Computed values

compound	space group	functional	result	measured
AlSb	F-43m	PBE+D3	lattice constant a 6.150 Å	a = 6.136 Å (zincblende, 298 K)
B2 YAu	Pm-3m	rev-vdW-DF2	lattice constant a 3.576 Å	a = 3.559 Å (CsCl type, 298 K)
BNaO2	R-3c	r2SCAN+rVV10	lattice constant a 11.830 Å; lattice constant c 6.255 Å	a = 11.925, c = 6.439 Å (X-ray diffraction)
BaCoF4	Cmc21	HSE06+D3	lattice constant a 4.167 Å; lattice constant b 14.556 Å; lattice constant c 5.853 Å	a = 4.21 Å (on the paper's own axes)
sulvanite Cu3S4V	-	AM05	lattice constant a 5.344 Å	a = 5.38 Å (H2_4, diffraction)
melilite-type CdGe2OS6Sr2	-	r²SCAN	lattice constant a 9.665 Å; lattice constant c 6.240 Å	a = 9.573 Å (tetragonal)
PbAlO(BO3)	Pnma	vdW-DF2	lattice constant a 6.997 Å; lattice constant b 5.894 Å; lattice constant c 8.380 Å	a = 6.921, b = 5.713, c = 8.021 Å (diffraction, on the paper's own axes)
chalcopyrite GeP2Zn	-	LDA	lattice constant a 5.373 Å; lattice constant c 10.626 Å	a = 5.465, c = 10.771 Å (chalcopyrite)
AuCu3-type Pd3Y	-	HSE06	lattice constant a 4.100 Å	a = 4.061 Å (diffraction)
orthorhombic Ru2Si3	-	r²SCAN	lattice constant a 11.082 Å; lattice constant c 5.537 Å	a = 10.991, b = 8.905, c = 5.495 Å (diffraction, on the paper's own axes)
lakargiite (CaO3Zr)	-	r2SCAN0	lattice constant a 5.742 Å; lattice constant b 7.978 Å; lattice constant c 5.559 Å	a = 4.02 Å (perovskite, on the paper's own axes)
zinc blende AlAs	F-43m	GGA-PBE	lattice constant a 5.728 Å	a = 5.66 Å (zincblende, 291 K)
La2S5Zr	Pnma	optB86b-vdW	lattice constant a 11.399 Å; lattice constant b 8.231 Å; lattice constant c 7.367 Å	a = 11.478, b = 8.201, c = 7.38 Å (100 K, diffraction, on the paper's own axes)
Al2NiY	Cmcm	revTPSS	lattice constant a 4.018 Å; lattice constant b 10.188 Å; lattice constant c 6.820 Å	-
Li2WO3(TeO3)	P21/c	HSE06	lattice constant a 5.374 Å; lattice constant b 13.056 Å; cell angle β 124.88 degrees	-
B8Ce15N25	R-3c	r²SCAN	lattice constant a 14.226 Å; lattice constant c 20.911 Å	a = 14.5, c = 21.155 Å (diffraction)